First-principles data

Within r2SCAN, Th10Pt8Sn5 (Fmm2) is found to have a D_calc of 12.89 g/cc, an energy relative to competing phases of 122 meV per atom, a cohesive energy (E_coh) of 6.30 eV atom⁻¹ and an electronic DOS g(EF) of 0.67 per eV per atom. BaSr4O5 (R-3m) was studied in HSE06, where its theoretical minimum vertical gap between the valence and conduction bands equals 4.39 eV. Within r2SCAN+rVV10, CdI2-type zirconium ditelluride is found to have a net spin moment of 0.00 Bohr magnetons per atom. Sr2ZnTiO5 (Ima2) was studied in r2SCAN, where its bulk modulus B equals 116 GPa. Within r2SCAN+rVV10, intermetallic AgAl3 (P6_3/mmc) is found to have a volume per atom of 16.5 Å3/atom. Within a hybrid's calculation of manganese's light (HSE06 ΔSCF on r2SCAN+U's structure, scaled to measurement), modified spinel zinc silicate is found to have a Mn²⁺ emission energy of 1.71 eV. Bi4O4Se3 (Amm2) was studied in HSE06, where its theoretical bandgap equals 1.27 eV. Within r2SCAN+rVV10, thallium(I) tungstate (Tl2WO4) (C222_1) is found to have a bulk modulus B of 25 GPa. Within HSE06+D3, Ca2HInOS3 (R-3m) is found to have a ΔEf of -1.74 eV atom⁻¹. Within derived from HSE06, and from the study of self-trapping (r2SCAN, with the carrier's self-interaction removed), with any spin-orbit correction, La2TeO6 (P21) is found to have a theoretical energy gap, corrected for any spin-orbit coupling, minus the depth of the self-trapped electron state below the CBM of 2.04 eV. Within r2SCAN+rVV10, the (100) surface of LaGeSe3 (P21/c) is found to have a valence band maximum below the vacuum level of 5.31 eV. intermetallic LaIrIn (P-62m) was studied in r2SCAN, where its ΔEf equals -0.77 eV atom⁻¹. Within HSE06, Cd3O2S (Cc) is found to have a theoretical bandgap of 1.14 eV. Cu3MnRb6S8Se4Ta2 (Fddd) was studied in HSE06, where its theoretical minimum vertical gap between the valence and conduction bands equals 0.95 eV and its theoretical energy gap including spin-orbit interaction equals 0.93 eV. GaAl5Sb6 (P31m) was studied in r2SCAN, where its net spin moment equals 0.00 Bohr magnetons per atom. T′-Pr2CuO4 (I4/mmm) was studied in r2SCAN+U+rVV10, where its D_calc equals 6.98 g/cc and its energy relative to competing phases equals -15 meV per atom. O8TeZr3 (P2_1) was studied in r2SCAN, where its net spin moment equals 0.00 Bohr magnetons per atom. Within BEEF-vdW, on RPBE's structures, the (0001) surface of Hf5Ti2Sn2N6 (P-3m1) (slab: large) is found to have a BEEF-vdW hydrogen adsorption energy E_ads of 0.33 eV, a ΔE_OH* (BEEF-vdW) of 0.22 eV and a difference in adsorption energies (H minus OH) at the BEEF-vdW level of 0.10 eV. Within the study of a defect (r2SCAN+rVV10, against HSE06's band edges), interstitial H in chalcopyrite CuGaS2 (I-42d) is found to have a defect formation energy at mid-gap under the most favorable growth conditions of 2.12 eV and a formation energy of interstitial H⁺ with the Fermi level at the valence band maximum of 1.02 eV. tantalum arsenide (Ta5As4) (I4/m) was studied in r2SCAN, where its D_calc equals 12.00 g/cc, its cohesive energy (E_coh) equals 6.29 eV atom⁻¹ and its electronic DOS g(EF) equals 0.293 per eV per atom. Within r2SCAN, niobium vanadium sulfide (Nb4VS4) (C2/m) is found to have a D_calc of 5.98 g/cc, an energy relative to competing phases of 61 meV per atom, a cohesive energy (E_coh) of 5.71 eV atom⁻¹ and an electronic DOS g(EF) of 0.48 per eV per atom. Within r2SCAN, the (110) surface plane of bismuth niobate (BiNbO4) (C2/c) is found to have a γ_surf of 0.46 J m-2. Within r2SCAN+rVV10, RbTi4O3N2 (R-3m) is found to have an elastic shear modulus of 115 GPa and a modulus of elasticity of 289 GPa. Ge2KLiS6Y2 (P-1) was studied in r2SCAN+rVV10, where its ΔEf equals -1.48 eV atom⁻¹.